Formula & Symmetry & lab value & Functional & Remark & Shear modulus of a randomly oriented polycrystal [GPa] & Polycrystalline Young's modulus E [GPa] & Isotropic Poisson's ratio & Single-crystal elastic constant C11 [GPa] & Single-crystal elastic constant C12 [GPa] & Single-crystal elastic constant C13 [GPa] \\
\hline
zircon-type LuPO₄ & - & shear modulus = 73.3 GPa (Hill average of elastic constants measured by Brillouin scattering), Young's modulus = 192.1 GPa (Hill average of elastic constants measured by Brillouin scattering), Poisson's ratio = 0.31 (Hill average of elastic constants measured by Brillouin scattering), C11 = 320 GPa (Brillouin scattering), C12 = 36 GPa (Brillouin scattering), C13 = 115 GPa (Brillouin scattering) & vdW-DF2 & - & 67.7 & 175 & 0.291 & 263 & 25.7 & 92.2 \\
Mg₁₀Si₃O₁₈H₄ & #34 & Mg10Si3O18H4 (superhydrous B, Pnnm): shear modulus = 96.99 GPa (Hill average of single-crystal elastic constants), Poisson's ratio = 0.24 (Hill average of single-crystal elastic constants) & r²SCAN+rVV10 & - & 102 & 250 & 0.231 & 288 & 72.0 & 96.7 \\
γ-Ni₂SiO₄ & - & shear modulus = 106 GPa (spinel, single crystal, 298 K), C11 = 366 GPa (spinel, single crystal, 298 K), C12 = 155 GPa (spinel, single crystal, 298 K); Ni2SiO4 (olivine, Pnma): Poisson's ratio = 0.29 (single crystal, 298 K, Hill average of single-crystal constants, Brillouin scattering) & r²SCAN+D3 & - & 108 & 281 & 0.302 & 387 & 161 & 161 \\
MnSiO3 & P21/c & - & r²SCAN+D3 & D3 may have made this false & 48.7 & 123 & 0.266 & 209 & 93.5 & 81.5 \\
Sn₃Ce & #221 & Young's modulus = 69 GPa (nanoindentation), C11 = 81 GPa & vdW-DF3-opt2 & - & 34.8 & 87.9 & 0.264 & 93.1 & 46.6 & 46.6 \\
D024 Ni₃Ti & - & - & AM05 & - & 111 & 284 & 0.280 & 375 & 146 & 121 \\
eitelite Na₂MgC₂O₆ & - & - & rev-vdW-DF2 & - & 38.9 & 98.8 & 0.271 & 176 & 47.2 & 31.7 \\
NbFeSb & F-43m & - & rVV10 & - & 76.7 & 198 & 0.292 & 294 & 90.7 & 90.7 \\
kagome-staircase V₂Ni₃O₈ & - & - & PBE+D3 & D3 may have made this false & 64.1 & 167 & 0.304 & 223 & 99.9 & 98.2 \\
In₂HgTe₄ & #121 & C11 = 43.1 GPa (defect stannite, single crystal, 77 K or room temperature, ultrasonic pulse superposition), C12 = 25.4 GPa (defect stannite, single crystal, 77 K, ultrasonic), C13 = 21.8 GPa (defect stannite, single crystal, ultrasonic pulse superposition) & revPBE+D3 & - & 15.4 & 39.8 & 0.289 & 44.4 & 29.4 & 23.8 \\
NbIr & P4/mmm & Young's modulus = 268 GPa (L1_0) & SCAN & - & 115 & 304 & 0.326 & 470 & 170 & 212 \\
rock-salt SrTe & #225 & - & B3LYP & - & 20.8 & 51.1 & 0.230 & 70.2 & 12.3 & 12.3 \\
magnetite (Fe₃O₄) & #227 & shear modulus = 60.3 GPa (magnetite, inverse spinel, single crystal, VRH average from single-crystal constants, GHz ultrasonic interferometry), Young's modulus = 230 GPa (cubic, polycrystal, 293 K), Poisson's ratio = 0.26 (magnetite, isotropic polycrystalline average), C11 = 275 GPa (magnetite, spinel, single crystal, 298 K), C12 = 108 GPa (magnetite, spinel, single crystal, 298 K) & BEEF-vdW & - & 52.3 & 142 & 0.354 & 222 & 132 & 132 \\
AlCaLiF₆ & #163 & Young's modulus = 96 GPa (trigonal, 300 K) & PBE0 & - & 38.1 & 96.8 & 0.271 & 119 & 42.5 & 50.4 \\
CaB₆ & #221 & Young's modulus = 452 GPa (CaB6 type) & MS2 & - & 90.8 & 229 & 0.259 & 465 & 4.5 & 4.5 \\
fcc Ca & Fm-3m & shear modulus = 7.85 GPa (fcc (A1)), Young's modulus = 20 GPa (fcc), Poisson's ratio = 0.3 (polycrystal, 298 K), C11 = 27.8 GPa (inelastic neutron scattering), C12 = 18.2 GPa & BLYP & - & 6.08 & 16.1 & 0.325 & 19.9 & 13.1 & 13.1 \\